DFT results

Compound & Symmetry & System & experiment & Method & Remark & Result \\
\hline
Ca1 Co1 O6 Si2 & C2/c & - & - & PBEsol & - & average distance between Co and its 6 nearest neighbours 2.080 Å \\
Bi4 Ge1 S8 Sn1 & C2/m & two-dimensional structure, thickness 1 layer & - & LDA & - & electron affinity (EA) 5.77 eV \\
S2 Se1 Te1 Zn4 & Pm & - & - & Stillinger-Weber (force field) & - & polycrystalline transverse sound velocity 2.719 km/s; θ$_D$ from elastic constants 319.1 K \\
rock-salt SrSe(110) surface & Fm-3m & film thickness 6.6 Å & - & PBE0@PBE & - & VBM depth below vacuum 4.76 eV \\
Al1 As2 Ga2 Sb1 & Cm & - & - & PET-OMAD-S (machine-learned potential) & - & bulk modulus K 59 GPa \\
Bi4SeS3I4 & Pm & - & - & r²SCAN & - & average distance between S and its 3 nearest neighbours 2.709 Å; average distance between Se and its 3 nearest neighbours 2.815 Å \\
Al1 As2 K2 Na1(010) surface & Ibam & film thickness 22.7 Å & - & LDA & doubtful: it includes the strain energy of another functional's geometry & specific surface energy 0.24 J m⁻² \\
Al1 Co1 Cu1 V1(110) surface & P4mm & film thickness 5.9 Å & - & PBE & - & specific surface energy 1.80 J m⁻² \\
Mo1 W1 & - & (001) slab, approximately 13 Å thick, {110} in cubic notation, with tantalum replacing the outermost molybdenum & - & WC & doubtful: the average over energy may be far from the value at the Fermi level itself, and can even change the other way & DOS near E$_F$ (about ±0.2 eV) 0.710 states/eV per atom \\
Mo2 S8 Ta1 W1 & Pmm2 & neutral W on the S site (next to 1 Mo and 2 W), 24-atom host supercell & - & GFN1-xTB (tight binding) & doubtful: it relaxed to a cell whose proportions differ from the given one's by over 8% & DOS near E$_F$ (about ±0.4 eV) 0.280 states/eV per atom \\
Ag1 As4 Co1 & P2$_1$/c & neutral Co vacancy, 24-atom host supercell & - & PBE & - & average outward displacement of the defect's nearest neighbors -0.217 Å; maximum host-atom displacement 1.657 Å \\
β-MgCl2 & P-3m1 & sheet, 4 layers & - & r2SCAN+D3(BJ) & - & VBM depth below vacuum 8.43 eV \\
SnSiO4 & P-421m & (001) surface, 11.9 Å film & - & PBEsol & - & electron affinity (EA) 5.18 eV \\
O2 Zr1 & Pca2$_1$ & - & O2 Zr1 (phase not stated): band gap = 5.8 eV (indirect) & PBEsol & - & calculated energy gap 3.78 eV \\
Hf3 N2 & C2/m & - & - & r²SCAN & - & average volume per atom 13.8 A^3/atom \\
BaTi2As2O & P4/mmm & neutral As vacancy, 24-atom cell, from the pure elements & - & PBE & - & E$_{form}$ 2.55 eV \\
In1 K1 Te2(101) surface & I4/mcm & film thickness 11.3 Å & - & HSE06@PBE & - & electron affinity (EA) 3.30 eV \\
GaSb & - & (110) film, about 9 Å thick, with N for the outermost Sb & - & PBE & - & electron work function 4.78 eV \\
Ag2 Cl6 Re1 & R-3 & neutral Ag on the Re site, 36-atom host supercell & - & PBEsol & not the ground state & total magnetization of the cell 6 μB; largest atomic spin magnetic moment 1.816 μB \\
MgSnPb3Se3Te2 & Cm & - & - & PBE & doubtful: the cell and its end members may not have kept one structure & mixing energy relative to MgPb$_4$Se$_3$Te$_2$ and MgSn$_4$Se$_3$Te$_2$ in the Cm structure -0.647 meV per atom \\
Ge1 N4 Si2(010) surface & P2$_1$/m & film thickness 4.5 Å & - & HSE06@PBE & - & calculated lowest direct band-gap energy E$_{dir}$ 2.021 eV \\
Te1 Zn1 & - & Sb substituting for Te, 1 out of 16 & - & PET-MAD-S 1.6 (machine-learned potential) & - & substitutional energy 1.40 eV \\
Cd2 Se2 Te1 Zn1(11-20) surface & P3m1 & film thickness 4.4 Å & - & PBE & - & electron affinity (EA) 3.67 eV \\
TaMoS4 & - & Fe substituting for Mo in a sheet, 25% Fe & - & PBEsol & doubtful & out-of-plane distance between the outermost atoms 3.141 Å; ⟨d$_{NN}$⟩ (dopant site, 6-fold coordination) 2.292 Å; relative change in area per atom -1.607 % \\
CsCl-type YCu(110) surface & - & film thickness 12.1 Å & - & PBE & - & DOS near E$_F$ (about ±0.2 eV) 0.796 states/eV per atom \\
Pt2Co3Ni3 & C2/m & - & - & LDA & doubtful: it includes the strain energy of another functional's geometry & formation energy 0.02 eV/atom \\
ScGa2AlO6 & Cm & neutral Ga vacancy (site 2 of 2), 30-atom cell & - & LDA & - & calculated widest band gap in the vicinity of the Fermi level 2.671 eV; calculated energy gap between occupied and unoccupied states 0.074 eV \\
InS & P-6m2 & sheet, 1 layer & - & MACE-MPA-0+D3(BJ) (machine-learned potential) & - & cleaving energy 0.31 J m⁻² \\
Hf1 N4 Ti2 Zr1(11-20) surface & R-3m & film thickness 7.8 Å & - & PBE & - & electron work function 3.08 eV \\
Fe2 Ni1 Pt1(110) surface & Pmmm & film thickness 4.2 Å & - & PBE & - & DOS near E$_F$ (about ±0.2 eV) 1.085 states/eV per atom; spin polarization P close to the Fermi level -63.11 %; largest atomic spin magnetic moment 3.019 μB \\
Al2 As1 Ga3 Sb4(100) surface & Imm2 & film thickness 8.6 Å & - & PBEsol & - & VBM depth below vacuum 4.70 eV \\
columbite-type SnO$_2$ & - & F substituting for O, 6.25% F doping & SnO2 (Pbcn): band gap = 3.74 eV (film, optical transmission) & r2SCAN+D3(BJ) & - & calculated widest band gap in the vicinity of the Fermi level 1.613 eV; calculated energy gap between occupied and unoccupied states 0.000 eV \\